Relaxed structures from a DFT study of Pt on Ta's site in LiTaO3 (R3c)

They can include metastable forms and reference structures, such as a clean host or a free molecule. Learned potentials proposed many of the starting structures, and made any amorphous part.

A periodic cell (Li16O48PtTa15, charge -1), relaxed in r2SCAN with forces of up to 0.47 eV/Å left:
80
Lattice="5.1374 -8.8982 0 -5.1374 -8.8982 0 -5.1374 -2.9661 -9.201" pbc="T T T"
Li -5.133 -11.849 -9.174
Li -7.687 -7.422 -9.176
Li -2.577 -7.426 -9.176
Li 0.001 -11.854 -9.117
Ta -5.138 -14.832 -8.479
Ta -7.694 -10.38 -8.488
Ta -2.576 -10.375 -8.485
Ta -5.139 -5.94 -8.483
O -4.187 -19.468 -7.51
O -4.142 -16.156 -7.514
O -6.784 -15.026 -7.517
O -1.652 -15.036 -7.526
O -4.481 -13.302 -7.521
O -6.696 -11.705 -7.525
O -1.592 -11.692 -7.509
O -4.225 -10.585 -7.523
O -7.05 -8.837 -7.53
O -1.918 -8.842 -7.534
O -4.13 -7.269 -7.521
O -4.478 -4.437 -7.505
Li -5.137 -8.899 -6.875
Li -2.511 -13.347 -6.843
Li -0.018 -8.942 -6.837
Li -2.595 -4.416 -6.844
Pt 0.006 -11.871 -6.294
Ta -2.569 -16.32 -6.184
Ta -5.132 -11.869 -6.181
Ta -2.569 -7.418 -6.182
O -3.556 -17.634 -5.213
O -3.213 -14.784 -5.227
O -6.132 -13.19 -5.223
O -1.013 -13.196 -5.182
O -3.504 -12.058 -5.204
O -5.781 -10.328 -5.227
O -0.651 -10.322 -5.189
O -3.568 -8.745 -5.22
O -6.055 -7.616 -5.219
O -0.922 -7.621 -5.223
O -3.21 -5.898 -5.215
O -3.469 -3.17 -5.183
Li 0.005 -14.806 -4.589
Li -2.552 -10.389 -4.573
Li 2.548 -10.383 -4.583
Li 0.003 -5.933 -4.544
Ta -2.508 -13.339 -3.918
Ta -0.021 -8.957 -3.918
Ta -5.139 -8.9 -3.882
Ta -2.606 -4.399 -3.918
O -1.643 -17.994 -2.915
O -1.557 -14.686 -2.916
O -4.194 -13.56 -2.925
O 0.929 -13.559 -2.895
O -1.932 -11.815 -2.894
O -4.14 -10.221 -2.914
O 1.012 -10.215 -2.895
O -1.663 -9.103 -2.918
O -4.483 -7.373 -2.919
O 0.634 -7.384 -2.931
O -1.568 -5.751 -2.929
O -1.905 -2.904 -2.917
Li 0.001 -11.865 -2.284
Li -2.552 -7.393 -2.273
Li 2.546 -7.412 -2.268
Li 0.015 -2.987 -2.27
Ta -0.004 -14.838 -1.584
Ta -2.566 -10.378 -1.583
Ta 2.577 -10.391 -1.582
Ta 0.002 -5.933 -1.637
O -1 -16.162 -0.62
O -0.645 -13.299 -0.621
O -3.566 -11.693 -0.601
O 1.572 -11.709 -0.616
O -0.919 -10.579 -0.613
O 1.937 -8.857 -0.608
O -3.217 -8.845 -0.622
O -1.007 -7.25 -0.625
O -3.499 -6.138 -0.604
O 1.642 -6.148 -0.623
O -0.633 -4.4 -0.629
O -0.915 -1.683 -0.611

A periodic cell (Li16O48PtTa15, charge +1, atomic moments summing to 1.8 μB), relaxed in r2SCAN with forces of up to 0.75 eV/Å left:
80
Lattice="5.1374 -8.8982 0 -5.1374 -8.8982 0 -5.1374 -2.9661 -9.201" pbc="T T T"
Li -2.585 -16.318 -9.163
Li -5.117 -11.881 -9.167
Li -2.559 -7.389 -9.17
Ta -5.138 -14.833 -8.49
Ta -7.691 -10.382 -8.492
Ta -2.575 -10.371 -8.494
Ta -5.147 -5.946 -8.488
O -4.225 -19.478 -7.476
O -4.124 -16.139 -7.517
O -6.779 -15.051 -7.524
O -1.64 -15.026 -7.512
O -4.503 -13.294 -7.526
O -6.717 -11.699 -7.502
O -1.551 -11.707 -7.485
O -4.208 -10.596 -7.52
O -1.911 -8.868 -7.506
O -7.065 -8.847 -7.524
O -4.127 -7.252 -7.519
O -4.474 -4.402 -7.484
Li -5.126 -17.767 -6.87
Li -7.686 -13.359 -6.89
Li -2.587 -13.356 -6.886
Li -5.137 -8.9 -6.849
Pt 0.009 -11.872 -6.273
Ta -2.559 -16.321 -6.184
Ta -5.134 -11.863 -6.184
Ta -2.574 -7.424 -6.187
O -3.58 -17.629 -5.221
O -3.177 -14.762 -5.225
O -6.157 -13.177 -5.219
O -0.937 -13.175 -5.2
O -3.48 -12.085 -5.221
O -0.676 -10.391 -5.204
O -5.77 -10.331 -5.224
O -3.572 -8.737 -5.219
O -6.055 -7.628 -5.22
O -0.921 -7.644 -5.219
O -3.198 -5.87 -5.232
O -3.542 -3.137 -5.2
Li -2.563 -19.247 -4.574
Li -5.126 -14.83 -4.596
Li -2.582 -10.398 -4.574
Li -5.11 -5.951 -4.594
Ta -2.585 -13.339 -3.865
Ta -5.136 -8.901 -3.875
Ta 0.005 -8.89 -3.88
Ta -2.563 -4.463 -3.879
O -1.647 -18.005 -2.919
O -1.564 -14.667 -2.927
O -4.218 -13.555 -2.902
O 0.916 -13.553 -2.934
O -1.926 -11.815 -2.912
O -4.13 -10.22 -2.914
O 1.005 -10.221 -2.93
O -1.643 -9.108 -2.927
O -4.49 -7.364 -2.922
O 0.643 -7.367 -2.908
O -1.572 -5.767 -2.899
O -1.922 -2.915 -2.937
Li -0.001 -11.863 -2.279
Li -5.133 -11.848 -2.285
Li -2.582 -7.426 -2.284
Li 2.577 -7.426 -2.294
Ta -0.006 -14.832 -1.585
Ta -2.563 -10.378 -1.579
Ta 2.575 -10.397 -1.585
Ta 0 -5.936 -1.571
O -0.999 -16.157 -0.613
O -0.644 -13.297 -0.628
O -3.572 -11.682 -0.596
O 1.569 -11.709 -0.626
O -0.918 -10.58 -0.618
O 1.947 -8.859 -0.606
O -3.211 -8.839 -0.62
O -1 -7.256 -0.596
O -3.508 -6.143 -0.596
O 1.647 -6.137 -0.597
O -0.641 -4.403 -0.607
O -0.918 -1.687 -0.608
Li -5.13 -8.898 -0.019

A periodic cell (Li16O48PtTa15, charge +3, atomic moments summing to 1.8 μB), relaxed in r2SCAN with forces of up to 0.12 eV/Å left:
80
Lattice="5.1374 -8.8982 0 -5.1374 -8.8982 0 -5.1374 -2.9661 -9.201" pbc="T T T"
Li -7.677 -16.251 -9.17
Li -2.629 -16.328 -9.162
Li -5.104 -11.91 -9.158
Ta -5.133 -14.831 -8.497
Ta -7.673 -10.379 -8.499
Ta -2.593 -10.36 -8.507
Ta -5.159 -5.978 -8.523
O -4.243 -19.496 -7.453
O -4.095 -16.119 -7.522
O -6.768 -15.086 -7.528
O -1.607 -14.991 -7.464
O -4.532 -13.286 -7.523
O -6.743 -11.701 -7.481
O -1.545 -11.729 -7.468
O -4.209 -10.604 -7.517
O -1.9 -8.903 -7.46
O -7.07 -8.841 -7.524
O -4.119 -7.236 -7.521
O -4.455 -4.379 -7.471
Li -5.102 -17.716 -6.901
Li -7.634 -13.403 -6.926
Li -2.644 -13.366 -6.9
Li -5.136 -8.9 -6.827
Pt 0.008 -11.887 -6.298
Ta -2.552 -16.322 -6.178
Ta -5.141 -11.853 -6.18
Ta -2.575 -7.429 -6.187
O -3.605 -17.631 -5.236
O -3.176 -14.757 -5.213
O -6.178 -13.166 -5.205
O -0.904 -13.149 -5.229
O -3.484 -12.104 -5.223
O -0.696 -10.435 -5.226
O -5.764 -10.323 -5.224
O -3.582 -8.719 -5.213
O -0.92 -7.658 -5.204
O -6.063 -7.626 -5.206
O -3.195 -5.841 -5.245
O -3.567 -3.108 -5.215
Li -5.134 -14.824 -4.666
Li -2.539 -19.208 -4.56
Li -2.641 -10.396 -4.559
Li -5.091 -5.982 -4.552
Ta -5.137 -8.898 -3.87
Ta -2.644 -13.364 -3.846
Ta 0.034 -8.829 -3.844
Ta -2.531 -4.508 -3.839
O -1.907 -11.815 -2.966
O 1.001 -10.233 -2.961
O -1.65 -18.017 -2.919
O -1.57 -14.655 -2.929
O 0.92 -13.552 -2.94
O -4.241 -13.54 -2.872
O -4.123 -10.214 -2.91
O -1.626 -9.111 -2.938
O -4.5 -7.359 -2.914
O 0.679 -7.351 -2.87
O -1.562 -5.803 -2.87
O -1.932 -2.927 -2.935
Li -2.518 -16.334 -2.309
Li 0 -11.867 -2.287
Li -5.139 -11.817 -2.316
Li -2.607 -7.45 -2.299
Ta -0.012 -14.824 -1.584
Ta -2.55 -10.381 -1.591
Ta 2.568 -10.4 -1.59
Ta 0.003 -5.944 -1.538
O -1.005 -16.151 -0.605
O -0.641 -13.292 -0.632
O -3.572 -11.675 -0.602
O 1.57 -11.708 -0.628
O -0.915 -10.587 -0.628
O 1.949 -8.855 -0.603
O -3.194 -8.842 -0.615
O -0.981 -7.265 -0.568
O -3.515 -6.159 -0.584
O 1.648 -6.108 -0.561
O -0.668 -4.407 -0.585
O -0.925 -1.686 -0.602
Li -5.128 -8.892 -0.17

A periodic cell (Li16O48PtTa15, charge -3), relaxed in r2SCAN with forces of up to 0.29 eV/Å left:
80
Lattice="5.1374 -8.8982 0 -5.1374 -8.8982 0 -5.1374 -2.9661 -9.201" pbc="T T T"
Li -5.149 -11.833 -9.199
Li -2.584 -7.458 -9.183
Li -7.671 -7.42 -9.199
Li -5.089 -3.08 -8.954
Ta -5.144 -14.832 -8.479
Ta -7.713 -10.387 -8.477
Ta -2.547 -10.396 -8.465
Ta -5.098 -6.008 -8.528
O -4.205 -4.597 -7.853
O -4.156 -19.493 -7.481
O -4.14 -16.164 -7.524
O -6.783 -15.028 -7.523
O -1.625 -15.038 -7.5
O -4.469 -13.314 -7.511
O -6.674 -11.707 -7.526
O -1.594 -11.707 -7.507
O -4.212 -10.585 -7.507
O -7.043 -8.843 -7.52
O -1.905 -8.838 -7.532
O -4.119 -7.345 -7.547
Li -5.124 -8.903 -6.896
Li -2.437 -13.345 -6.818
Li -0.032 -9.044 -6.761
Li -2.644 -4.377 -6.834
Ta -2.583 -16.303 -6.198
Ta -5.131 -11.878 -6.187
Pt 0.008 -11.898 -6.241
Ta -2.54 -7.399 -6.167
O -3.58 -17.625 -5.226
O -3.218 -14.784 -5.224
O -6.119 -13.192 -5.218
O -1.03 -13.25 -5.16
O -3.503 -12.056 -5.202
O -5.786 -10.335 -5.22
O -3.585 -8.709 -5.21
O -6.071 -7.617 -5.205
O -0.923 -7.435 -5.187
O -3.25 -5.887 -5.235
O -3.437 -3.198 -5.162
O -0.924 -9.948 -5.147
Li -2.631 -10.373 -4.57
Li 2.492 -10.387 -4.613
Li -5.126 -5.9 -4.631
Li 0.034 -5.884 -4.482
Ta -2.49 -13.333 -3.916
Ta -5.155 -8.886 -3.892
Ta -0.068 -8.923 -3.904
Ta -2.604 -4.399 -3.916
O -4.206 -13.548 -2.953
O -1.651 -17.982 -2.91
O -1.577 -14.686 -2.868
O 0.921 -13.566 -2.886
O -1.894 -11.778 -2.937
O -4.126 -10.203 -2.942
O 1.001 -10.232 -2.929
O -4.489 -7.373 -2.909
O 0.665 -7.303 -2.935
O -1.578 -5.77 -2.931
O -1.9 -2.91 -2.903
O -1.635 -9.029 -2.761
Li 0.013 -11.854 -2.331
Li 0.039 -3.014 -2.256
Li -2.54 -7.373 -2.225
Li 2.513 -7.399 -2.246
Ta 0.016 -5.952 -1.651
Ta -0.011 -14.848 -1.577
Ta -2.578 -10.379 -1.581
Ta 2.568 -10.386 -1.593
O -3.566 -11.817 -0.782
O -0.673 -4.417 -0.697
O -0.978 -16.176 -0.595
O -0.644 -13.312 -0.606
O 1.556 -11.71 -0.624
O -0.936 -10.598 -0.588
O -3.232 -8.856 -0.606
O 1.919 -8.856 -0.615
O -1 -7.247 -0.615
O 1.653 -6.155 -0.622
O -3.494 -6.138 -0.602
O -0.944 -1.699 -0.625

A periodic cell (Li16O48PtTa15, charge -2, atomic moments summing to 1 μB), relaxed in r2SCAN with forces of up to 0.36 eV/Å left:
80
Lattice="5.1374 -8.8982 0 -5.1374 -8.8982 0 -5.1374 -2.9661 -9.201" pbc="T T T"
Li -5.141 -11.838 -9.188
Li -7.668 -7.422 -9.185
Li -2.587 -7.441 -9.184
Li 0.015 -11.9 -9.052
Ta -5.139 -14.833 -8.48
Ta -7.705 -10.382 -8.482
Ta -2.565 -10.384 -8.475
Ta -5.117 -5.962 -8.497
O -4.349 -4.511 -7.654
O -4.175 -19.458 -7.505
O -4.145 -16.161 -7.513
O -6.783 -15.027 -7.519
O -1.643 -15.04 -7.513
O -4.474 -13.309 -7.515
O -6.686 -11.705 -7.526
O -1.602 -11.708 -7.526
O -4.223 -10.585 -7.52
O -7.045 -8.838 -7.524
O -1.912 -8.843 -7.531
O -4.126 -7.309 -7.533
Li -5.133 -8.9 -6.886
Li -2.487 -13.341 -6.838
Li -0.025 -8.969 -6.808
Li -2.604 -4.401 -6.847
Pt 0.001 -11.871 -6.271
Ta -2.573 -16.313 -6.188
Ta -5.13 -11.872 -6.182
Ta -2.562 -7.409 -6.176
O -3.564 -17.631 -5.213
O -3.22 -14.788 -5.223
O -6.126 -13.191 -5.226
O -1.027 -13.227 -5.173
O -3.502 -12.055 -5.204
O -5.782 -10.33 -5.223
O -0.772 -10.165 -5.152
O -3.573 -8.73 -5.212
O -6.062 -7.617 -5.21
O -0.929 -7.549 -5.209
O -3.23 -5.892 -5.223
O -3.446 -3.178 -5.169
Li 0.007 -14.798 -4.606
Li -2.572 -10.376 -4.57
Li 2.532 -10.385 -4.603
Li 0.01 -5.916 -4.512
Ta -2.497 -13.338 -3.917
Ta -0.048 -8.959 -3.92
Ta -5.142 -8.894 -3.884
Ta -2.609 -4.393 -3.918
O -1.644 -17.988 -2.909
O -1.566 -14.689 -2.894
O -4.197 -13.552 -2.938
O 0.924 -13.561 -2.891
O -1.916 -11.802 -2.909
O -4.137 -10.215 -2.921
O 1.008 -10.222 -2.903
O -4.482 -7.374 -2.913
O 0.642 -7.353 -2.937
O -1.57 -5.755 -2.939
O -1.899 -2.907 -2.909
O -1.656 -9.066 -2.841
Li 0.004 -11.861 -2.301
Li -2.54 -7.379 -2.257
Li 2.523 -7.405 -2.263
Li 0.024 -3.002 -2.261
Ta -0.005 -14.845 -1.579
Ta -2.57 -10.378 -1.581
Ta 2.575 -10.391 -1.584
Ta 0.007 -5.942 -1.649
O -3.563 -11.746 -0.675
O -0.647 -4.413 -0.662
O -0.986 -16.172 -0.609
O -0.644 -13.306 -0.614
O 1.568 -11.711 -0.616
O -0.923 -10.588 -0.601
O -3.227 -8.857 -0.605
O 1.926 -8.858 -0.615
O -1.008 -7.248 -0.628
O 1.649 -6.154 -0.63
O -3.495 -6.135 -0.607
O -0.928 -1.692 -0.615

A periodic cell (Li16O48PtTa15, atomic moments summing to 0.9 μB), relaxed in r2SCAN with forces of up to 0.66 eV/Å left:
80
Lattice="5.1374 -8.8982 0 -5.1374 -8.8982 0 -5.1374 -2.9661 -9.201" pbc="T T T"
Li -2.568 -16.323 -9.169
Li -5.129 -11.864 -9.17
Li 0.011 -11.855 -9.163
Li -2.565 -7.408 -9.175
Ta -5.135 -14.833 -8.482
Ta -7.693 -10.384 -8.489
Ta -2.574 -10.378 -8.488
Ta -5.146 -5.942 -8.485
O -4.205 -19.474 -7.499
O -4.131 -16.152 -7.517
O -6.78 -15.042 -7.519
O -1.645 -15.036 -7.516
O -4.489 -13.302 -7.518
O -6.704 -11.705 -7.518
O -1.57 -11.71 -7.494
O -4.214 -10.593 -7.52
O -1.918 -8.858 -7.518
O -7.055 -8.846 -7.525
O -4.131 -7.256 -7.517
O -4.48 -4.409 -7.493
Li -2.55 -13.352 -6.862
Li -5.137 -8.902 -6.86
Li -0.001 -8.91 -6.862
Li -2.569 -4.441 -6.871
Pt 0.004 -11.871 -6.279
Ta -2.566 -16.323 -6.183
Ta -5.134 -11.869 -6.18
Ta -2.57 -7.422 -6.183
O -3.571 -17.639 -5.22
O -3.201 -14.782 -5.224
O -6.159 -13.18 -5.224
O -0.982 -13.19 -5.181
O -3.503 -12.072 -5.205
O -0.667 -10.374 -5.194
O -5.778 -10.33 -5.226
O -3.572 -8.742 -5.22
O -6.058 -7.623 -5.215
O -0.921 -7.641 -5.22
O -3.205 -5.885 -5.223
O -3.516 -3.141 -5.182
Li -2.571 -10.4 -4.575
Li 2.562 -10.371 -4.597
Li -5.123 -5.92 -4.604
Li 0.008 -5.925 -4.566
Ta -2.532 -13.345 -3.901
Ta -5.137 -8.9 -3.878
Ta -0.003 -8.924 -3.895
Ta -2.59 -4.442 -3.89
O -1.645 -18.003 -2.916
O -1.561 -14.683 -2.915
O -4.2 -13.566 -2.922
O 0.924 -13.559 -2.904
O -1.929 -11.82 -2.9
O -4.135 -10.224 -2.915
O 1.008 -10.226 -2.914
O -1.651 -9.111 -2.924
O -4.484 -7.374 -2.915
O 0.639 -7.385 -2.918
O -1.567 -5.763 -2.917
O -1.914 -2.917 -2.925
Li -5.12 -11.874 -2.296
Li -0.001 -11.869 -2.275
Li -2.562 -7.413 -2.276
Li 2.566 -7.422 -2.281
Ta -0.005 -14.841 -1.581
Ta -2.565 -10.38 -1.58
Ta 2.579 -10.396 -1.583
Ta 0.007 -5.932 -1.605
O -0.999 -16.164 -0.612
O -0.643 -13.302 -0.621
O -3.569 -11.689 -0.596
O 1.571 -11.71 -0.619
O -0.918 -10.584 -0.614
O 1.94 -8.861 -0.607
O -3.211 -8.844 -0.621
O -1.001 -7.25 -0.616
O -3.502 -6.143 -0.599
O 1.646 -6.145 -0.609
O -0.635 -4.402 -0.617
O -0.917 -1.684 -0.606

A periodic cell (Li16O48PtTa15, charge +2, atomic moments summing to 2.7 μB), relaxed in r2SCAN with forces of up to 0.72 eV/Å left:
80
Lattice="5.1374 -8.8982 0 -5.1374 -8.8982 0 -5.1374 -2.9661 -9.201" pbc="T T T"
Li -7.687 -16.275 -9.163
Li -2.604 -16.319 -9.161
Li -5.108 -11.897 -9.163
Ta -5.138 -14.832 -8.494
Ta -7.684 -10.382 -8.497
Ta -2.582 -10.366 -8.495
Ta -5.15 -5.955 -8.498
O -4.231 -19.486 -7.466
O -4.113 -16.13 -7.52
O -6.777 -15.063 -7.526
O -1.626 -15.011 -7.489
O -4.518 -13.289 -7.526
O -6.733 -11.7 -7.488
O -1.554 -11.719 -7.47
O -4.208 -10.599 -7.519
O -1.911 -8.877 -7.493
O -7.068 -8.845 -7.526
O -4.126 -7.244 -7.518
O -4.478 -4.385 -7.473
Li -5.123 -17.742 -6.892
Li -7.67 -13.381 -6.906
Li -2.619 -13.362 -6.9
Li -5.135 -8.898 -6.84
Pt 0.003 -11.872 -6.278
Ta -2.556 -16.325 -6.185
Ta -5.137 -11.859 -6.182
Ta -2.574 -7.426 -6.187
O -3.597 -17.638 -5.233
O -3.171 -14.761 -5.22
O -6.167 -13.172 -5.211
O -0.913 -13.163 -5.216
O -3.478 -12.094 -5.225
O -0.67 -10.416 -5.233
O -5.767 -10.328 -5.223
O -3.576 -8.729 -5.217
O -0.919 -7.655 -5.216
O -6.062 -7.631 -5.214
O -3.195 -5.856 -5.238
O -3.553 -3.109 -5.218
Li -2.548 -19.228 -4.564
Li -5.13 -14.833 -4.625
Li -2.608 -10.392 -4.578
Li -5.098 -5.972 -4.576
Ta -2.622 -13.35 -3.854
Ta -5.136 -8.901 -3.872
Ta 0.023 -8.854 -3.855
Ta -2.54 -4.497 -3.853
O -1.648 -18.01 -2.919
O -1.567 -14.658 -2.93
O -4.23 -13.546 -2.885
O 0.917 -13.549 -2.943
O -1.912 -11.811 -2.948
O -4.126 -10.219 -2.913
O 1.004 -10.225 -2.942
O -1.634 -9.11 -2.938
O -4.494 -7.36 -2.92
O 0.663 -7.355 -2.892
O -1.566 -5.789 -2.881
O -1.933 -2.922 -2.941
Li -2.538 -16.327 -2.296
Li 0.002 -11.863 -2.279
Li -5.144 -11.83 -2.289
Li -2.594 -7.441 -2.293
Ta -0.009 -14.83 -1.585
Ta -2.557 -10.381 -1.585
Ta 2.571 -10.397 -1.584
Ta 0.002 -5.937 -1.541
O -1 -16.154 -0.608
O -0.643 -13.295 -0.631
O -3.57 -11.68 -0.596
O 1.569 -11.709 -0.627
O -0.916 -10.584 -0.625
O 1.95 -8.857 -0.603
O -3.2 -8.842 -0.619
O -0.988 -7.263 -0.582
O -3.511 -6.151 -0.593
O 1.649 -6.126 -0.583
O -0.653 -4.402 -0.591
O -0.918 -1.692 -0.612
Li -5.131 -8.901 -0.073

A periodic cell (Li38O114PtTa37, charge -1), relaxed in r2SCAN:
190
Lattice="7.706 10.3812 4.6005 12.8434 -1.483 -4.6005 -5.1374 11.8642 -4.6005" pbc="T T T"
Li 7.705 10.386 -9.124
O 8.362 8.923 -7.503
O 6.117 10.544 -7.505
O 8.641 11.678 -7.506
Li 5.182 8.898 -6.838
Li 10.25 8.929 -6.837
Li 7.689 13.311 -6.835
Pt 7.707 10.382 -6.279
Ta 10.275 5.934 -6.178
Ta 2.572 10.381 -6.178
Ta 10.275 14.829 -6.179
O 12.203 3.014 -5.225
O 9.272 4.605 -5.223
O 6.783 5.724 -5.227
O 11.925 5.723 -5.226
O 9.634 7.45 -5.21
O 4.49 7.455 -5.225
O 6.699 9.044 -5.187
O 1.563 9.06 -5.225
O 11.852 9.06 -5.224
O -0.923 10.175 -5.224
O 4.203 10.182 -5.208
O 9.369 10.18 -5.186
O 1.923 11.918 -5.225
O 7.052 11.925 -5.188
O 12.204 11.911 -5.227
O 4.136 13.513 -5.225
O 9.285 13.517 -5.209
O 6.781 14.632 -5.226
O 11.929 14.625 -5.225
O 9.635 16.365 -5.226
O 11.843 17.96 -5.223
Li 10.278 2.968 -4.564
Li 2.579 7.424 -4.56
Li 7.71 7.437 -4.594
Li 12.832 7.419 -4.56
Li 0.002 11.861 -4.564
Li 5.155 11.852 -4.587
Li 10.252 11.858 -4.59
Li 7.71 16.301 -4.561
Li 12.841 16.314 -4.564
Ta 10.272 0 -3.868
Ta 7.707 4.454 -3.882
Ta 12.861 4.452 -3.89
Ta -0.007 8.883 -3.889
Ta 5.204 8.905 -3.913
Ta 10.236 8.953 -3.914
Ta -2.567 13.35 -3.868
Ta 2.572 13.345 -3.882
Ta 7.679 13.288 -3.913
Ta 12.84 13.346 -3.882
Ta 10.265 17.811 -3.889
Ta 15.414 17.795 -3.867
O 8.613 -0.199 -2.925
O 5.784 1.533 -2.918
O 10.918 1.537 -2.927
O 3.572 3.125 -2.916
O 8.707 3.128 -2.925
O 13.848 3.123 -2.921
O 6.058 4.243 -2.923
O 11.203 4.246 -2.929
O 3.216 5.972 -2.918
O 8.354 5.977 -2.918
O 13.489 5.983 -2.925
O 1.003 7.575 -2.923
O 6.145 7.558 -2.91
O 11.283 7.593 -2.924
O -1.652 8.694 -2.922
O 3.502 8.68 -2.926
O 8.632 8.687 -2.896
O 13.771 8.7 -2.918
O 0.643 10.424 -2.93
O 5.775 10.43 -2.896
O 10.933 10.443 -2.911
O 16.059 10.433 -2.918
O -1.56 12.024 -2.926
O 3.567 12.025 -2.918
O 8.713 12.032 -2.896
O 13.848 12.025 -2.921
O 0.923 13.143 -2.926
O 6.041 13.146 -2.912
O 11.198 13.147 -2.918
O 16.332 13.143 -2.918
O -1.911 14.889 -2.926
O 3.213 14.881 -2.923
O 8.334 14.875 -2.926
O 13.488 14.877 -2.927
O 1.003 16.473 -2.917
O 6.131 16.476 -2.917
O 11.272 16.479 -2.928
O 16.417 16.458 -2.924
O 3.488 17.591 -2.918
O 8.626 17.591 -2.924
O 13.761 17.587 -2.927
O 10.923 19.332 -2.922
Li 7.705 1.487 -2.264
Li 0.007 5.933 -2.262
Li 5.139 5.931 -2.262
Li 10.281 5.948 -2.281
Li 15.408 5.937 -2.262
Li 2.579 10.367 -2.281
Li 7.706 10.381 -2.288
Li 12.844 10.383 -2.261
Li 0.004 14.829 -2.264
Li 5.135 14.829 -2.262
Li 10.258 14.828 -2.28
Li 15.409 14.827 -2.264
Li 7.703 19.273 -2.262
Ta -0.001 2.962 -1.576
Ta 5.139 2.965 -1.577
Ta 10.278 2.977 -1.583
Ta 2.593 7.44 -1.6
Ta 7.703 7.416 -1.581
Ta 12.811 7.424 -1.6
Ta 17.987 7.416 -1.575
Ta 0.008 11.856 -1.582
Ta 5.141 11.867 -1.58
Ta 10.277 11.861 -1.581
Ta 15.414 11.866 -1.576
Ta 2.568 16.314 -1.576
Ta 7.716 16.281 -1.6
Ta 12.834 16.311 -1.583
Ta 5.135 20.767 -1.575
O 1.926 0.052 -0.62
O 4.139 1.642 -0.617
O 1.646 2.758 -0.612
O 6.787 2.765 -0.622
O 4.496 4.499 -0.621
O 9.626 4.501 -0.622
O 1.573 6.106 -0.626
O 6.706 6.086 -0.612
O 11.837 6.09 -0.62
O 4.224 7.21 -0.615
O 9.352 7.206 -0.615
O 14.478 7.208 -0.627
O 7.062 8.946 -0.613
O 17.341 8.947 -0.613
O 1.926 8.954 -0.621
O 12.197 8.953 -0.615
O 4.135 10.546 -0.614
O 9.276 10.541 -0.612
O 14.409 10.543 -0.619
O 19.546 10.541 -0.619
O 1.655 11.662 -0.622
O 6.786 11.662 -0.613
O 11.928 11.664 -0.614
O 17.061 11.662 -0.618
O 4.488 13.399 -0.614
O 9.636 13.395 -0.616
O 14.765 13.396 -0.623
O 1.57 14.988 -0.621
O 6.702 14.985 -0.614
O 11.842 14.984 -0.621
O 4.218 16.106 -0.621
O 9.36 16.105 -0.621
O 1.922 17.844 -0.619
O 7.072 17.834 -0.627
O 4.135 19.444 -0.611
O 1.651 20.556 -0.619
Li 7.706 4.449 0.04
Li 2.572 4.457 0.031
Li 5.138 8.902 0.035
Li 10.273 8.896 0.035
Li 15.405 8.896 0.031
Li 2.57 13.348 0.04
Li 7.71 13.346 0.035
Li 12.845 13.346 0.04
Li 5.144 17.791 0.032
Ta 5.138 5.934 0.724
Ta 10.273 5.936 0.721
Ta 2.572 10.382 0.721
Ta 7.706 10.382 0.721
Ta 12.842 10.382 0.724
Ta 5.138 14.83 0.724
Ta 10.273 14.828 0.721
O 3.491 5.734 1.678
O 5.786 7.466 1.682
O 10.917 7.466 1.68
O 3.575 9.061 1.682
O 8.707 9.057 1.684
O 13.84 9.057 1.679
O 6.059 10.179 1.682
O 11.193 10.178 1.682
O 8.354 11.912 1.682
O 6.14 13.505 1.683
O 8.627 14.622 1.68
O 5.788 16.358 1.677
Li 7.706 7.413 2.343
Li 5.136 11.864 2.343
Li 10.276 11.865 2.342
